Computed values

In3Sc2N5 [C2/m], +1% uniaxial strain along [001] by DFT (r2SCAN) -> hole mass (harmonic mean over directions) 0.465 m_e, energy relative to the unstrained cell 1.217 meV/atom, uniaxial stress, positive in tension 3.459 GPa
SnSrCs2GeS4 [Cm] by AM05 -> hole mass (harmonic mean over directions) 0.581 m_e
AlGa3Se2S2 [P3m1] by r2SCAN+D3(BJ) -> hole mass (harmonic mean over directions) 0.460 m_e
RbMg3CdP3 [Pmm2], on the lattice of CsMg3CdP3 by DFT (r2SCAN) (remark: doubtful) -> hole mass (harmonic mean over directions) 0.916 m_e
thallium gallium ditelluride [Ama2] by DFT (r2SCAN) (remark: doubtful) -> hole mass (harmonic mean over directions) 0.733 m_e; vs expt.: TlGaTe2 (I4/mcm): hole mass = 0.73 m_e (Hall effect analysis)
MgCd2ZnSe4 [P1] by SCAN -> hole mass (harmonic mean over directions) 0.362 m_e
SrBaNa2B2O6 [Cm], -2% biaxial strain in the (100) plane by DFT (PBEsol) (remark: doubtful) -> hole mass (harmonic mean over directions) 2.038 m_e
InScLi2S4 [P2221] by DFT (r2SCAN) (remark: doubtful) -> hole mass (harmonic mean over directions) 1.515 m_e
As4SnS8 [F-43m], at 4.5 GPa by DFT (r2SCAN) -> hole mass (harmonic mean over directions) 0.656 m_e, median energy of the optical transitions 3.933 eV
Sn3GeO8 [C222] by DFT (PBEsol) (remark: doubtful) -> hole mass (harmonic mean over directions) 3.028 m_e
SnPb4S4Te [I4mm], +1% uniaxial strain along [100], other dimensions held by DFT (r2SCAN) (remark: doubtful) -> hole mass (harmonic mean over directions) 0.334 m_e
C24H20Si [P-421c] by r2SCAN+D3(BJ)-ATM -> hole mass (harmonic mean over directions) 2.738 m_e
C4H11NO2Te [Pmn21] by TPSS -> hole mass (harmonic mean over directions) 1.621 m_e
Sn2SeTe [Cm], +1% uniaxial strain along [100], other dimensions held by r2SCAN+rVV10 -> hole mass (harmonic mean over directions) 0.178 m_e, energy relative to the unstrained cell 0.460 meV/atom, uniaxial stress, positive in tension 0.525 GPa
C8H10N2 [P21/c] by r2SCAN+D3(BJ) -> hole mass (harmonic mean over directions) 1.645 m_e
In3NaAs2Se2 [P-4m2] by DFT (PBEsol) (remark: doubtful: the gap is so narrow that the bands may be inverted) -> hole mass (harmonic mean over directions) 0.095 m_e
Ca3GeSe4 [P4/mmm] by GLLB-SC -> hole mass (harmonic mean over directions) 0.204 m_e
AlGaCu2O4 [P-3m1] by LDA+U (remark: doubtful) -> hole mass (harmonic mean over directions) 2.537 m_e
Ta2Li2SeO3 [P3m1] by hybrid DFT (HSE06) (remark: doubtful) -> hole mass (harmonic mean over directions) 0.698 m_e
HgCdSi2P4 [I-4] by SOGGA11 -> hole mass (harmonic mean over directions) 0.243 m_e
rock-salt BaO [Fm-3m], +3% shear strain between [001] and [110] by sX-LDA (remark: doubtful) -> hole mass (harmonic mean over directions) 0.909 m_e
SnB2O3F2 [P31m] by WC -> hole mass (harmonic mean over directions) 1.497 m_e
C10H20MgO12 [P-1], at 1.5 GPa by DFT-LDA -> hole mass (harmonic mean over directions) 4.147 m_e
LiTlO [C2/m] by DFT-LDA -> hole mass (harmonic mean over directions) 0.695 m_e